First-principles data

formula & space group & case & method & remark & result & expt. \\
\hline
orthorhombic UNa$_2$TeO$_7$ & Ama2 & - & DFT (r2SCAN) & - & net moment 0.00 μB/atom & - \\
monoclinic Bi$_2$Sr$_2$O$_2$S$_3$ & C2/m & - & r2SCAN+rVV10 & - & volume 22.4 Å³/atom & - \\
clinokurchatovite (MgCaB$_2$O$_5$) & - & gap: HSE06, wavelength: 589, thickness: 500 & an independent-particle absorption spectrum (r2SCAN, shifted to HSE06's gap) & - & theoretical height of the onset of absorption above the band gap 0.53 eV; refractive index at 589 nm 1.67; birefringence at 589 nm 0.042 & - \\
monoclinic ordered CdSiAs$_{0.5}$P$_{1.5}$(210) surface & C2 & - & DFT (r2SCAN) & - & surface energy 0.78 J/m2 & - \\
orthorhombic InZr$_4$Ge$_7$ & Pmm2 & spin-orbit: if heavy & phonons alone in r2SCAN, at 300 K & - & phonon-limited resistivity at 300 K 31.62 μΩ cm; mean free path of electrons at 300 K in r2SCAN, with any correction for spin-orbit coupling 10.7 nm & - \\
pyrite-type MgSe$_2$ & - & - & r2SCAN+rVV10 & - & bulk modulus 57 GPa & - \\
BaCe(PO4)2 & C2/m & - & the Bethe-Salpeter equation (on r2SCAN's bands) & - & binding energy of the lowest singlet exciton by the Bethe-Salpeter equation 1.389 eV; height of the lowest singlet exciton above the lowest triplet 41.7 meV; best-polarised oscillator strength of the first bright exciton 0.3 per nm³; total oscillator strength of the first bright exciton 0.11 per nm³; separation of the lowest singlet from the first that isn't dark 290 meV; height of the first bright exciton above the lowest singlet 327 meV & - \\
monoclinic TiCu$_3$O$_4$ & P2/m & - & r2SCAN+U & - & density 5.45 g/cm³; energy above competing phases 40 meV/atom & - \\
monoclinic GeAsSe & C2/m & - & rev-vdW-DF2 & - & net moment 0.00 μB/atom & - \\
ilmenite AgSbO3 & R-3 & - & DFT (r2SCAN) & - & volume 13.8 Å³/atom & AgSbO3 (Fd-3m): volume 13.44 Å³/atom (298 K, diffraction) \\
tetragonal V$_8$O & P4$_2$/mnm & temperature: 300, mass of: O, mass: 200.0 & Boltzmann equation in r2SCAN, with O's mass set to 200 & without scattering by electrons; metallic, and in good metals electrons carry most of the heat; the lattice part leaves out scattering by electrons, so may be too high & mean lattice thermal conductivity at 300 K by the Boltzmann equation in r2SCAN, with one element's mass changed 16.55 W/(m K); lattice thermal conductivity in its best direction at 300 K by the Boltzmann equation in r2SCAN, with one element's mass changed 24.33 W/(m K); lattice thermal conductivity in its worst direction at 300 K by the Boltzmann equation in r2SCAN, with one element's mass changed 12.66 W/(m K); ratio of the best direction's lattice thermal conductivity to the worst's at 300 K by the Boltzmann equation in r2SCAN, with one element's mass changed 1.92; mean lattice thermal conductivity with one isotope of each element at 300 K by the Boltzmann equation in r2SCAN, with one element's mass changed 16.57 W/(m K); lattice thermal conductivity along a at 300 K by the Boltzmann equation in r2SCAN, with one element's mass changed 12.66 W/(m K) & - \\
rhombohedral ordered Hf$_{0.5}$Ti$_{0.5}$N & R$\bar{3}$m & - & DFT (r2SCAN) & - & shear modulus 178 GPa; Young's modulus 439 GPa & - \\